[DFT (PBE)] double perovskite RuLuSr2O6: mean atomic volume = 13.6 Å³ per atom; vs experiment: volume 13.36 Å³/atom (diffraction)
[r2SCAN+U] YCrO4 (yttrium chromate(V)) (I41/amd, No. 141): mass density = 4.31 g/cc, E_compound − E_competing phases = -8 meV/atom
[r2SCAN meta-GGA] Be2NiGe (I4/mmm, No. 139): theoretical band-gap energy = 0.00 eV
[r2SCAN+D4] C7H8S2 (P1, No. 1): mass density = 1.28 g/cc
[r2SCAN meta-GGA] Ta2Li4S7 (Cm, No. 8): mass density = 4.13 g/cc, E_compound − E_competing phases = 35 meV/atom, cohesive energy (E_coh) = 4.56 eV/atom, density of states at the Fermi level = 0.15 per eV per atom
[HSE06 hybrid DFT] CdB2O4 (cadmium metaborate) (C2/c, No. 15): theoretical band-gap energy = 5.18 eV
[r2SCAN meta-GGA] TaBO4 (I41/amd): mass density = 8.00 g/cc, E_compound − E_competing phases = -64 meV/atom, cohesive energy (E_coh) = 7.14 eV/atom; vs experiment: density 7.86 g/cm³ (behierite)
[r2SCAN+U+rVV10] Mn2HgCs3Cl9 (R-3m, No. 166): mass density = 4.05 g/cc, E_compound − E_competing phases = 9 meV/atom
[r2SCAN+rVV10] NbIBr3 (P-1, No. 2): E_f = -0.92 eV/atom
[r2SCAN+rVV10] Bi2CsClF6 (P-3m1, No. 164): mean atomic volume = 17.7 Å³ per atom
[HSE06 hybrid DFT] SnSrBaO4 (P4/nmm, No. 129): theoretical band-gap energy = 4.52 eV
[r2SCAN+D3] Zn2BaSb2 (Pnma, No. 62): net magnetic moment μ = 0.00 Bohr magnetons per atom